Calculated properties

Calculations on In₂CuPSe₂ (I4̄m2) with hybrid DFT (HSE06) yield a calculated smallest direct band-gap energy E_g,dir of 0.82 eV.

Calculations on V₂Pt₄O₉ (C2/c) with r2SCAN+U yield a calculated smallest direct band-gap energy E_g,dir of 0.25 eV and a calculated SOC-corrected band gap of 0.19 eV.

With hybrid DFT (HSE06), we obtain for Al₂CaSb₂O₇ (R3̄) a calculated smallest direct band-gap energy E_g,dir of 4.78 eV, a calculated density of 4.11 g cm⁻³ and an energy relative to the most stable decomposition products of 27 meV per atom.

Calculations on Sn₃S₂Br₂ (C2/m) with hybrid DFT (HSE06) yield a calculated smallest direct band-gap energy E_g,dir of 1.72 eV.

With hybrid DFT (HSE06), we obtain for two-layer pseudowollastonite (calcium metasilicate) a calculated smallest direct band-gap energy E_g,dir of 6.61 eV.

Calculations on SnLiBr₃ (R3c) with hybrid DFT (HSE06) yield a calculated smallest direct band-gap energy E_g,dir of 3.99 eV.

With r2SCAN+rVV10, we obtain for GaZnAgS₃ (Cm) a calculated smallest direct band-gap energy E_g,dir of 1.33 eV.

With hybrid DFT (HSE06), we obtain for kesterite-type copper zinc germanium sulfide a calculated smallest direct band-gap energy E_g,dir of 1.95 eV. Experimentally, it has a band gap of 2.25 eV (single crystal, spectroscopic ellipsometry at room temperature).

Calculations on La₂Sr₂O₅ (C2/c) with hybrid DFT (HSE06) yield a calculated smallest direct band-gap energy E_g,dir of 4.61 eV.

With hybrid DFT (HSE06), we obtain for Fe₃O₈ (R3̄m) a calculated smallest direct band-gap energy E_g,dir of 0.08 eV, a calculated density of 4.13 g cm⁻³ and an energy relative to the most stable decomposition products of 361 meV per atom.

With hybrid DFT (HSE06), we obtain for MoSn₂O₅ (P2₁/c) a calculated smallest direct band-gap energy E_g,dir of 2.20 eV.

With hybrid DFT (HSE06), we obtain for CaFe2O4-type magnesium aluminate a calculated smallest direct band-gap energy E_g,dir of 7.14 eV.

Calculations on EuAl2S4 (Cccm) with hybrid DFT (HSE06) yield a calculated smallest direct band-gap energy E_g,dir of 3.23 eV.

With hybrid DFT (HSE06), we obtain for K2Sn2S3 (I213) a calculated smallest direct band-gap energy E_g,dir of 1.61 eV.

Calculations on scheelite calcium tungstate with hybrid DFT (HSE06) yield a calculated smallest direct band-gap energy E_g,dir of 5.68 eV.

With hybrid DFT (HSE06), we obtain for HgAu2GeTe3Se (Cm) a calculated smallest direct band-gap energy E_g,dir of 0.33 eV.

Calculations on VCdO₃Cl (Pnma) with hybrid DFT (HSE06) yield a calculated smallest direct band-gap energy E_g,dir of 4.21 eV.

Calculations on Li2C2 (Immm) with hybrid DFT (HSE06) yield a calculated smallest direct band-gap energy E_g,dir of 4.68 eV.

With hybrid DFT (HSE06), we obtain for barium tetrafluoroborate (Ba(BF₄)₂) (C2/m) a calculated smallest direct band-gap energy E_g,dir of 10.61 eV and a calculated SOC-corrected band gap of 10.59 eV.

Calculations on Al₄SiO₈ (C2/m) with hybrid DFT (HSE06) yield a calculated smallest direct band-gap energy E_g,dir of 6.73 eV. Experimentally, Al4SiO8 (mullite, Pbam) has a band gap of 7.7 eV (single crystal, electron energy loss).

Calculations on GaMo4S8 (F-43m) with hybrid DFT (HSE06) yield a calculated smallest direct band-gap energy E_g,dir of 0.86 eV.

Calculations on margarosanite (PbCa₂Si₃O₉) with hybrid DFT (HSE06) yield a calculated smallest direct band-gap energy E_g,dir of 5.78 eV.

With hybrid DFT (HSE06), we obtain for Heusler AlVFe₂ a calculated smallest direct band-gap energy E_g,dir of 1.37 eV.

With hybrid DFT (HSE06), we obtain for Sm3MnGaS7 (P63) (remark: 4f levels left out) a calculated smallest direct band-gap energy E_g,dir of 2.93 eV.

With hybrid DFT (HSE06), we obtain for ordered In₀.₇₅Al₁.₂₅O₃ (Ia3̄d) a calculated smallest direct band-gap energy E_g,dir of 4.32 eV, a calculated density of 5.40 g cm⁻³ and an energy relative to the most stable decomposition products of 58 meV per atom.

With hybrid DFT (HSE06), we obtain for gamma-copper(I) chloride a calculated smallest direct band-gap energy E_g,dir of 2.35 eV, a calculated density of 4.06 g cm⁻³ and an energy relative to the most stable decomposition products of -87 meV per atom. In experiments on it, the band gap is 3.4 eV and the density is 4.136 g/cm³ (nantokite, 298 K).

Calculations on lutetium pyrosilicate (Lu₂Si₂O₇) (P4₃2₁2) with hybrid DFT (HSE06) yield a calculated smallest direct band-gap energy E_g,dir of 7.14 eV. In experiments on Lu2Si2O7 (C2/m), the optical gap is 7.15 eV (10 K, exciton peak in synchrotron VUV luminescence excitation).

Calculations on franklinite (zinc ferrite) with hybrid DFT (HSE06) yield a calculated smallest direct band-gap energy E_g,dir of 3.28 eV. When ZnFe2O4 (Fd-3m) is measured, the smallest direct gap is 2.3 eV (spinel, optical).

Calculations on SnWO4 (Pnna) with hybrid DFT (HSE06) yield a calculated smallest direct band-gap energy E_g,dir of 2.41 eV, a calculated density of 7.31 g cm⁻³ and an energy relative to the most stable decomposition products of 11 meV per atom. Measurements on SnWO4 (β (cubic), P213) find a band gap of 2.7 eV (direct, approximate).

With HSE06+D3, we obtain for potassium tetrafluorobromate (KBrF₄) (I4/mcm) a calculated smallest direct band-gap energy E_g,dir of 5.32 eV, a calculated SOC-corrected band gap of 5.27 eV, a calculated density of 3.09 g cm⁻³ and an energy relative to the most stable decomposition products of -73 meV per atom.

Calculations on SnIn₂ZnSb₄ (I4̄2m) with hybrid DFT (HSE06) yield a calculated smallest direct band-gap energy E_g,dir of 0.41 eV.

With hybrid DFT (HSE06), we obtain for Ba2CaWO6 (I4/m) a calculated smallest direct band-gap energy E_g,dir of 4.38 eV and a calculated SOC-corrected band gap of 4.35 eV. Experiment gives it an optical gap of 3.6 eV (at room temperature, from the onset of optical absorption).